Computed values

With DFT-r2SCAN, we obtain for trigonal Al2InN3 in P-3m1 (at 12 GPa) an average volume per atom of 9.3 A^3/atom.
With PET-OMat-S (machine-learned potential), we obtain for rhombohedral Mn4ZnS2Te3 in R3m an average volume per atom of 27.1 A^3/atom.
With r²SCAN+SOC, we obtain for tetragonal Hf5BN4 in I4/m (at 6 GPa) an average volume per atom of 11.7 A^3/atom.
Calculations on WPt5 in P-62m with optB88-vdW yield an average volume per atom of 15.7 A^3/atom.
With DFT-HSE06, we obtain for cubic Mg3GeO in Pm-3m an average volume per atom of 14.8 A^3/atom.
With DFT-HSE06, we obtain for rhombohedral PdRhO2 in R-3m (under uniaxial strain of -3% in the [11-20] direction) an average volume per atom of 11.7 A^3/atom.
With rev-vdW-DF2, we obtain for rhombohedral silicon monophosphide (SiP) in R-3m an average volume per atom of 20.4 A^3/atom. Measurements on SiP (Cmc21) find a volume of 20.64 Å³/atom (293 K, diffraction).
Calculations on hexagonal Ir3YB2 in P6/mmm with DFT-PBEsol yield an average volume per atom of 13.2 A^3/atom. Measurements on Ir3YB2 (C2/m) find a volume of 13.18 Å³/atom (diffraction).